DFT results

crystal	symmetry	system	method	remark	magnetic moment per atom [μB per atom]	observed
Ca4Cr6CoO16	I-4m2	-	PBE+U	-	0.2	-
Hf3V2N5	Immm, No. 71	-	MS2	-	0.4	-
La3Mn3Al2C2	P-4m2, No. 115	-	LDA	-	0.6	-
MnFePt6	P4/mmm, No. 123	(001) biaxial strain, ε = +2%	PBE	-	1.1	-
VCrCl6	-	isolated sheet, under an in-plane biaxial strain of +3%	PBEsol	-	0.6	-
Sr2MnS4	I4/mmm, No. 139	(001) biaxial strain, ε = +3.6%	PBEsol	-	0.5	-
CoPtCu4	R-3m, No. 166	-	WC	-	0.3	-
RhCoAs	Pnma	+3.6% uniaxial strain along [010]	WC	-	0.1	-
Ta2NbCrV2C4	Pm, No. 6	lattice fixed to that of Ta2HfNbV2C4	AM05	-	0.0	-
ordered MnGa0.6Al0.4	C2/m, No. 12	FM spin arrangement	LDA (VWN)	-	1.2	-
TiTa8AlC6	P-6m2, No. 187	uniaxial strain ε = -1% along [11-20]	PBE	doubtful: the cells may differ in a second way, such as a distortion that only some of them made, so their differences needn't come from the stated change	0.0	-
TiVO4	I-4m2, No. 119	at 12 GPa	LAK	-	0.2	-
AgCr3F10	P63mc, No. 186	-	r²SCAN	-	0.6	-
Mo2IrCo	P3m1, No. 156	-	r2SCAN+rVV10	-	0.3	-
RhCoPtAl3	P4mm, No. 99	-	PBEsol	-	0.1	-
VSn2S5Se	P3m1, No. 156	-2.4% axial strain along [1-100] at fixed cross-section	LDA	-	0.1	-
L10 FePt	P4/mmm	-	PBEsol	-	1.6	net moment 1.7 μB/atom
CrPtAs	P-62m, No. 189	lattice fixed to that of CrNiAs	r²SCAN	-	1.0	-
Rh2Cu	I4/mcm	+1.5% biaxial strain in the (100) plane, other dimensions held	WC	-	0.6	-
CoPd	P-6m2, No. 187	-	PBEsol	-	1.1	CoPd (Fm-3m): saturation moment per atom 1.16 μB (extrapolated to 0 K and infinite field, magnetic induction)
CoNiCu2	Imm2, No. 44	-	PBEsol	-	0.5	-
Sr3Ti4Mn2O15	C2/m	-	PBE+U	-	0.3	-
Li2Mn3TaO8	R-3m, No. 166	-	r²SCAN	-	0.0	-
1T-VS2	P-3m1, No. 164	lattice fixed to that of TaS2	PBE+D3(BJ)	-	0.3	-